Computed values

orthorhombic AlMo<sub>5</sub>Nb<sub>6</sub> in Immm by PBEsol → formation energy from the elements -0.14 eV/atom
cubic BiLu<sub>4</sub>P<sub>3</sub> in Pm-3m by SOGGA11 → K<sub>0</sub> 78 GPa
tetragonal CdCu<sub>2</sub>GeSe<sub>4</sub> in I-4, in the unit cell of Cu<sub>2</sub>ZnGeSe<sub>4</sub> by HSE06 → calculated direct band gap 1.198 eV [observed: unstrained CdCu2GeSe4 (tetragonal stannite, I-42m): band gap = 1.2 eV (single crystal, 300 K, optical absorption)]
alpha-quartz GeO2 in P3121, +0.75% uniaxial strain along [1-100] by PBEsol → strain energy E<sub>s</sub> 0.041 meV per atom, uniaxial tensile stress (negative in compression) 0.343 GPa
Ba3HfMn2O9 in P-3m1, +3% shear strain between [0001] and [11-20] by r²SCAN → net magnetization 0.00 μ_B/atom
tetragonal CoPtRh<sub>6</sub> in P4/mmm by PBEsol → net magnetization 0.00 μ_B/atom
cubic Co<sub>4</sub>PtTi in F-43m by PBEsol → polycrystalline P-wave velocity 5.576 km s⁻¹, transverse elastic wave velocity in the polycrystal 2.817 km s⁻¹, elastic Debye temperature θ<sub>D</sub> 412.1 K
In5N3As2 in I4/mmm, at 3 GPa by r²SCAN → volume per atom 17.1 Å3/atom
cubic Fe<sub>3</sub>Ta in Fm-3m by LDA → net magnetization 1.23 μ_B/atom
rhombohedral AlCr<sub>2</sub>O<sub>6</sub>Y in R3, R3 ordered phase, 100% dissimilar pairs by PBEsol → volume per atom 10.2 Å3/atom
triclinic C<sub>8</sub>H<sub>6</sub>O<sub>4</sub> in P-1, pressurized to 2 GPa by HSE06+D3(BJ) → lowest ω<sub>opt</sub>(Γ) (< 0 if imaginary) 74.82 1/cm
Bi2TeO6 in Cmce, +2% uniaxial strain along [010] by PBEsol → volume per atom 13.6 Å3/atom